- SbAl3N4 (space group P-43m): MACE-MPA-0 (machine-learned potential) cell volume per atom 13.0 Å3/atom
- cristobalite-type BAsO4 (space group I-4): PET-OMAD-S+D3(BJ) (machine-learned potential) cell volume per atom 11.3 Å3/atom [measured: volume = 11.26 Å³/atom (diffraction)]
- HgZnS2 (space group P3m1): MACE-MPA-0 (machine-learned potential) (remark: without LO-TO splitting) ω_max(Γ) 301 1/cm
- ReFe9 (space group P-6m2): LDA density of states N(E) averaged over approximately EF ± 0.2 eV 1.149 states/eV per atom
- MnGeCl6 (space group R3): LDA highest spin magnetic moment among all atomic sites 4.223 μB
- PbCaRu2O6 (space group I-42m): WC density of states N(E) averaged over approximately EF ± 0.2 eV 0.560 states/eV per atom, spin polarisation in the vicinity of the Fermi level -35.51 %, highest spin magnetic moment among all atomic sites 0.888 μB
- Mg4SeTe3 (space group Cm), -1.5% biaxial strain in the (001) plane: GGA-PBE maximum first-shell bond length around selenium 2.651 angstrom, (001) out-of-plane strain 1.621 %
- InGa2N3 (space group R3), -2.4% biaxial strain in the (0001) plane: GFN1-xTB (tight binding) strain energy 9.515 meV atom⁻¹, mean in-plane stress σ∥ (positive = tensile) -4.610 GPa
- RuCo2NiSi8 (space group Cmmm), (001) in-plane biaxial strain of +1%: GFN1-xTB (tight binding) (remark: doubtful: it relaxed to a cell whose proportions differ from the given one's by over 8%) strain energy 1.450 meV atom⁻¹, mean in-plane stress σ∥ (positive = tensile) 1.505 GPa
- TaW7 (space group C2/m), (001) in-plane biaxial strain of -2.25%: GFN1-xTB (tight binding) strain energy 38.07 meV atom⁻¹, mean in-plane stress σ∥ (positive = tensile) -17.31 GPa
- HfZrO4 (space group Pmmn), -0.5% strain applied along the [100] axis: PET-OMat-S+D3(BJ) (machine-learned potential) cell volume per atom 11.1 Å3/atom
- Cu3Au-type Ni3Mn: GGA-PBEsol lowest optical phonon frequency at Γ (imaginary shown as negative) 220.9 1/cm
- MnFe2CoNi8 (space group P4/mmm): MEAM (force field) compression modulus 183 GPa
- SnPb2S3 (space group I4/mmm), +1.5% strain applied along the [001] axis: SCAN strain energy 2.369 meV atom⁻¹, uniaxial normal stress (compression negative) 1.952 GPa
- InAl3N4 (space group Cm), +1.5% strain applied along the [010] axis: HSE06@PBE calculated smallest direct gap 3.538 eV
- InGaS2, 2D sheet: GGA-PBEsol (remark: doubtful) electron affinity χ 4.21 eV
- Nb2C (space group P-3m1), (0001) in-plane biaxial strain of +1.6%: MACE-MPA-0 (machine-learned potential) lowest optical phonon frequency at Γ (imaginary shown as negative) 148.5 1/cm
- Ru3Co6Cu5 (space group P3m1): PET-OMat-S (machine-learned potential) cell volume per atom 12.0 Å3/atom
- Sc4InBN6 (space group P3m1): r²SCAN unit cell dimension a 3.457 angstrom, lattice parameter c 15.52 angstrom, ρ 4.027 g cm⁻³, avg. NN distance rNN 1.974 angstrom
- Ca2AgPb (space group Amm2): r²SCAN (remark: doubtful: it includes the strain energy of another functional's geometry) ΔEf -0.47 eV/atom
- VSnS4 (space group P3m1), -2.25% biaxial strain in the (0001) plane: MACE-MPA-0+D3(BJ) (machine-learned potential) cell volume per atom 19.0 Å3/atom
- HgCdC2O6 (space group R-3), +1.5% biaxial strain in the (0001) plane: GGA-PBE (0001) out-of-plane strain -2.242 %
- Fe3CoPdNi7 (space group Pmm2): GGA-PBEsol calculated band-gap energy 0.00 eV
- Sc3GaO6 (space group R3): HSE calculated band-gap energy 6.07 eV